Calculated properties

1. TiB2 in I41/amd: PBEsol volume 8 Å³/atom [expt.: TiB2 (P6/mmm): volume = 8.59 Å³/atom (diffraction)]
2. Zr2PdAl3 in R-3m: r²SCAN-L volume 17 Å³/atom